According to DFT-HSE06, C2H8CaO6P2 (C2/c) has a calculated minimum direct band gap of 7.53 eV and a calculated E_gap with SO coupling of 7.36 eV.
At the DFT-r2SCAN level, La2Mg3Al (R-3m) shows an orbital-resolved DOS at EF for La 5d (eV⁻¹ per La atom) of 1.06, an orbital-resolved DOS at EF for La 4f (eV⁻¹ per La atom) of 0.11 and an orbital-resolved DOS at EF for Al 3p (eV⁻¹ per Al atom) of 0.48.
At the DFT-r2SCAN level, Cs2MgSn (Cmcm) shows an energy offset between the first and second valence bands of 0.13 eV.
At the r2SCAN shifted to the HSE06 gap level, Nd2Cu2O2SeS (P4mm) shows a n(E ⊥ c) at 589 nm of 2.75 and a refractive index at 589 nm for light polarized along c of 2.59.
According to DFT-r2SCAN, CoIr (C2/m) has an orbital-resolved DOS at EF for Co 3d (eV⁻¹ per Co atom) of 1.17 and an orbital-resolved DOS at EF for Ir 5d (eV⁻¹ per Ir atom) of 0.71.
According to DFT-r2SCAN, SrPdSn (P2_1/c) has an average Bader volume per Sr atom of 20.8 Å³, an average Bader volume per Pd atom of 27.7 Å³ and an average Bader volume per Sn atom of 31.8 Å³.
According to DFT-r2SCAN, Sr2CaGa (P4/mmm) has a L* of 83, an a* value of 3, a CIE 1976 b* coordinate of 13 and a C* value in CIELAB color space of 13.
At the r2SCAN+rVV10 level, Cs2KAlSb2 (Ibam) shows a main component Vzz of the EFG tensor at Sb of -18.2 ×10²¹ V/m², a (Vxx − Vyy)/Vzz at the Sb site of 0.26, an absolute value of the nuclear quadrupole coupling constant of antimony of 239 MHz and a highest-frequency Sb NQR line of 70.7 MHz.
According to DFT-r2SCAN, ScMgIr4Ga2 (P4/mmm) (remark: metallic, and in good metals electrons carry most of the heat) has a Pugh's ratio B/G of 1.98, a longitudinal speed of sound of 5.02 km/s, a vt of 2.76 km/s, an average sound speed v_avg of 3.07 km/s, a Debye temperature TD of 375 K and a κ_min of 0.99 W/m-K.
At the r2SCAN+rVV10 level, ZnGa2Te3Se (P1) shows a formation energy relative to the convex hull of 12 meV per atom, a cohesive energy of 3.08 eV per atom, a volumetric mass density of 5.55 g/cm3 and a formation energy with SOC of -0.507 eV per atom.
According to r2SCAN+rVV10, Cs2AgHg2Br8 (C2/m) has a plasma frequency of 1.16 eV, a Fermi-surface rms average of vF of 3.20 ×10⁵ m/s, an interconnect figure of merit ρλ of 117 ×10⁻¹⁶ Ω m², a lowest free-carrier plasma energy of 0.03 eV, a maximum Drude plasma frequency of 2.01 eV and an electrical resistivity times electron mean free path (ρ·λ) for transport along the best axis of 38.9 ×10⁻¹⁶ Ω m².
At the r2SCAN+rVV10 level, C28H32Br2CuN8O2 (P-1) shows an absolute value of the nuclear quadrupole coupling constant of oxygen of 8.51 MHz, a highest-frequency O NQR line of 2.31 MHz, a main component Vzz of the EFG tensor at Br of -4.25 ×10²¹ V/m², a (Vxx − Vyy)/Vzz at the Br site of 0.34, an absolute value of the nuclear quadrupole coupling constant of bromine of 31.7 MHz and a highest-frequency Br NQR line of 16.2 MHz.
According to DFT-r2SCAN, Ba2PtAmO6 (C2/m) has a formation energy of -2.42 eV per atom.
According to DFT-r2SCAN, LuAlO3 (R-3c) has an average QTAIM charge of Lu of 2.21 e, an average QTAIM charge of Al of 2.60 e and an average QTAIM charge of O of -1.60 e.
According to DFT-r2SCAN, MgHf4Ru5 (P4/mmm) has a real relative permittivity (n² − k²) at 633 nm of 5.5 and an Im(ε) at 633 nm of 21.
According to DFT-r2SCAN, ZrMn2Al10 (Cmcm) has a net magnetic moment μ of 0.00 μ_B/atom.
At the DFT-r2SCAN level, LaAu2Sb (Pmmn) shows a real relative permittivity (n² − k²) at 633 nm of -1.6 and an Im(ε) at 633 nm of 15.
According to DFT-r2SCAN, Sr2Ir4AlGe3 (P-4m2) has an absolute value of the nuclear quadrupole coupling constant of aluminum of 2.40 MHz and a highest-frequency Al NQR line of 0.719 MHz.
At the DFT-r2SCAN level, Am (P6_3/mmc) shows a compression modulus of 23 GPa. As measured, Am (P63/mmc) has a bulk modulus of 30 GPa.
At the DFT-r2SCAN level, Mg2Zr (C2/m) shows an orbital-resolved DOS at EF for Zr 4d (eV⁻¹ per Zr atom) of 1.17.
According to DFT-HSE06, Ba3CuOs2O9 (C2/m) has a calculated minimum direct band gap of 1.69 eV.
According to DFT-r2SCAN, Gd2W2O9 (P21/c) has a conduction-band density-of-states effective mass of 8.4 m₀, an effective density of states in the conduction band at 300 K of 6.1e+20 cm⁻³, a ΔE to next CB (same spin) of 0.00 eV, a valence-band hole effective mass of 4.3 m₀, a valence band DOS mass of 8.0 m₀ and an effective density of states for holes at T = 300 K of 5.7e+20 cm⁻³.
At the DFT-r2SCAN level, Pd4CuZn3 (I4/mmm) shows an orbital-resolved DOS at EF for Pd 4d (eV⁻¹ per Pd atom) of 0.20, an orbital-resolved DOS at EF for Cu 3d (eV⁻¹ per Cu atom) of 0.10 and an orbital-resolved DOS at EF for Zn 3d (eV⁻¹ per Zn atom) of 0.006.
At the DFT-r2SCAN level, Mg4Rh2PdAu (R-3m) shows a ρλ product along the least favorable axis of 18.5 ×10⁻¹⁶ Ω m².